At the SG4 level, NaTaO3 (Pnma, no. 62) (external pressure of 3 GPa) shows a hole conductivity effective mass (directional harmonic mean) of 2.088 m0.

At the DSH level, CaHF (P4222, no. 93) shows an absorption edge at α = 10 μm⁻¹ of 6.502 eV, a reflectivity at 589 nm of 5.031 %, a n(589 nm) of 1.578, an imaginary part of the refractive index at 589 nm of 0.000, a n(193 nm) of 1.967 and an imaginary part of the refractive index at 193 nm of 0.111.

At the PBEsol+D3 level, Ba2TlSbO6 (Fm-3m, no. 225) ((001) biaxial strain, ε = -4.5%) shows a calculated band gap of 0.3 eV.

At the GGA-PBEsol level, In4Al2P3As3 (P3m1, no. 156) shows a CBM effective mass of 0.06 m0.

According to PET-OMat-S (machine-learned potential), TiRuRhIn (F-43m) has a longitudinal acoustic velocity (polycrystalline average) of 5.492 km s⁻¹, a polycrystalline transverse sound velocity of 2.908 km s⁻¹ and a Debye temperature derived from elastic moduli of 386.3 K.

According to GGA-PBEsol, Y2C3 (I-43d, no. 220) (uniaxial [110] strain of -2%) has a calculated band gap of 0.0 eV. As measured, unstrained Y2C3 (I-43d) has a band gap of 0 eV (a metal, no gap).

According to HSE06, MgY2Se4 (I-4, no. 82) has an atomic volume of 34 A^3/atom.

According to PET-OMAD-S (machine-learned potential), Mg3In2Ge3 (Immm, no. 71) (remark: without LO-TO splitting) has a highest Γ-point phonon frequency of 241 1/cm.